BIBO (BiBO)
functional: LAK
bulk modulus: 56 GPa
observed: bulk modulus 38 GPa (high-pressure powder XRD)

o-Fe7C3 (space group Pnma, No. 62)
functional: optB88-vdW
bulk modulus: 242 GPa
observed: Fe7C3 (phase not stated): bulk modulus 186 GPa (300 K, ferromagnetic, from 0-7 GPa compression fit, powder X-ray diffraction)

tetragonal yttrium nickel borocarbide (YNi2B2C) (space group I4/mmm, No. 139)
functional: B3LYP
bulk modulus: 177 GPa
observed: bulk modulus 201.6 GPa (single crystal, 77 K, from ultrasonic single-crystal elastic constants)

AlB2-type HfB2 (space group P6/mmm)
functional: r2SCAN0
bulk modulus: 266 GPa
observed: bulk modulus 222 GPa